Computed values

Within GGA-PBEsol, 2H-Ge (remark: without LO-TO splitting) is found to have a highest zone-center phonon of 289 cm-1. In the lab, Ge (P63/mmc) shows a highest zone-centre phonon of 299 cm⁻¹ (4-layer polytype, powder, Raman). Within GGA-PBEsol, an isolated sheet of HfSiTe (+2% in-plane biaxial strain) (remark: without LO-TO splitting) is found to have a highest zone-center phonon of 321 cm-1. Within MACE-MPA-0 (machine-learned potential), tetragonal CoPtCu intermetallic (I4mm) (remark: without LO-TO splitting) is found to have a highest zone-center phonon of 227 cm-1. Within GGA-PBEsol, rhombohedral B<sub>2</sub>NP (R-3m) (remark: without LO-TO splitting) is found to have a highest zone-center phonon of 776 cm-1. Within PET-OMAD-S (machine-learned potential), orthorhombic WMo intermetallic (Cmmm) (+0.75% biaxial strain parallel to (010)) (remark: without LO-TO splitting) is found to have a highest zone-center phonon of 234 cm-1. Within GGA-PBE, tetragonal lead hafnium titanium oxide (Pb<sub>2</sub>HfTiO<sub>6</sub>) (P4/mmm) (remark: without LO-TO splitting) is found to have a highest zone-center phonon of 717 cm-1. Within PBE+D3(BJ), ZnCl2 (R-3m) (at 0.5 GPa) (remark: without LO-TO splitting) is found to have a highest zone-center phonon of 257 cm-1. Within PET-OMAD-S (machine-learned potential), WMoSi4 (P2) (remark: without LO-TO splitting) is found to have a highest zone-center phonon of 425 cm-1. Within GGA-PBEsol, Zn3InAlO6 (R3m) (remark: without LO-TO splitting) is found to have a highest zone-center phonon of 672 cm-1. Within GGA-PBE, hexagonal hafnium tungsten nitride (HfWN<sub>2</sub>) (P-6m2) (uniaxially strained by -0.8% along [0001]) (remark: without LO-TO splitting) is found to have a highest zone-center phonon of 581 cm-1. rutile SnO2 (P42/mnm) (+2.4% biaxial strain in the (110) plane) was studied in r²SCAN+D3(BJ) (remark: without LO-TO splitting), where its highest zone-center phonon equals 738 cm-1. Experiment gives unstrained SnO2 (P42/mnm) a highest zone-centre phonon of 781 cm⁻¹ (Raman). CdZnSeTe (P3m1) was studied in GGA-PBE (remark: without LO-TO splitting), where its highest zone-center phonon equals 191 cm-1.